First-principles data

| crystal | symmetry | system | experiment | method | remark | result |
|---|---|---|---|---|---|---|
| fcc platinum | - | - | volume = 15.09 Å³/atom (diffraction) | r²SCAN | - | volume 15.3 Å³/atom |
| Sn3Si | R3m | - | - | PBE | - | lattice constant a 4.491 Å; lattice constant c 22.13 Å; density 4.952 g/cm³; mean distance to the nearest neighbour 2.693 Å |
| CdAu3 | Pm-3m, #221 | - | - | WC | doubtful | density of states within about 0.2 eV of the Fermi level 0.299 states/eV per atom; mean Fermi velocity 11.48 10⁵ m/s |
| Ti8CN7 | Cmmm, #65 | +3% biaxial strain in the (001) plane | - | PET-OMat-S (machine-learned potential) | - | volume 10.1 Å³/atom |
| Nb5Al2C3 | R-3m, #166 | - | - | PBE | - | density of states within about 0.2 eV of the Fermi level 0.303 states/eV per atom |
| aluminum orthoarsenate | P3_121, #152 | +1% biaxial strain in the (0001) plane | - | PBE+D3(BJ) | - | theoretical band gap 3.77 eV |
| Ti4CoNi | F-43m, #216 | - | - | PBE | - | volume 14.8 Å³/atom |
| SiBr4 | P21/c | at 1.5 GPa | - | r²SCAN+D3(BJ) | - | longest distance from Br to its first shell of neighbours 2.189 Å; change in volume -12.06 % |
| Fe2Ni | I4/mmm | at 4.5 GPa | - | PBEsol | - | volume 10.6 Å³/atom |
| HfTiVTe6 | P3m1, #156 | - | - | LDA | - | density of states within about 0.2 eV of the Fermi level 0.563 states/eV per atom; spin polarisation near the Fermi level 14.91 %; largest spin moment on one atom 0.908 μB |
| TaNbO4 | Cmmm, #65 | at 6 GPa | - | PBEsol | - | longest distance from O to its first shell of neighbours 2.055 Å; change in volume -2.167 % |
| PtPdNi2Si4 | Pm | - | - | MACE-MPA-0 (machine-learned potential) | - | volume 13.5 Å³/atom |
| Mg2TiGeO6 | R3, #146 | +0.8% uniaxial strain along [0001] | - | PBEsol | - | hole mass (harmonic mean over directions) 1.489 m_e; energy relative to the unstrained cell 0.409 meV/atom; uniaxial stress, positive in tension 1.930 GPa |
| HfZr3Se8 | C2/m, #12 | +1.2% uniaxial strain along [100] | - | r²SCAN | - | longest distance from Zr to its first shell of neighbours 2.965 Å; mean transverse strain -0.192 % |
| CaBe2N2 | P-3m1, #164 | - | - | PBEsol | - | hole mass (harmonic mean over directions) 0.550 m_e; shear modulus (Hill average) 146.1 GPa; Young's modulus (Hill average) 338.4 GPa; elastic constant C11 325.1 GPa; elastic constant C12 55.13 GPa |
| cadmium monosulfide | Fm-3m, #225 | on the lattice of CaS | unstrained CdS (wurtzite, P63mc): band gap = 2.5 eV (bulk) | PBEsol | doubtful: the gap is so narrow that the bands may be crossed or inverted | theoretical band gap 0.14 eV |
| fergusonite lutetium orthotantalate | C2/c, #15 | - | LuTaO4 (P2/c): volume = 11.92 Å³/atom (diffraction) | SevenNet-0 (machine-learned potential) | - | volume 12.0 Å³/atom |
| MgPbBi2 | P4/mmm, #123 | - | - | PBEsol | - | density of states within about 0.2 eV of the Fermi level 0.498 states/eV per atom; mean Fermi velocity 9.442 10⁵ m/s |
| hexagonal close-packed elemental tin | - | at 1.5 GPa | - | BLYP | - | density of states within about 0.2 eV of the Fermi level 0.612 states/eV per atom |
| Cd6SSe5 | P3m1 | - | - | vdW-DF-cx | - | formation energy -0.58 eV/atom |
| HfSSe | - | ultrathin sheet, on the lattice of PtSSe | - | PBEsol | - | electron affinity 5.11 eV |
| Ga7PSb6 | R3m, #160 | - | - | PET-OMat-S (machine-learned potential) | - | volume 28.7 Å³/atom |
| FeCdIn8 | C222, #21 | - | - | WC | - | net magnetic moment 0.19 μB/atom |
| InB2N2P | Cm, #8 | - | - | PET-OMAD-S (machine-learned potential) | - | formation energy -0.18 eV/atom |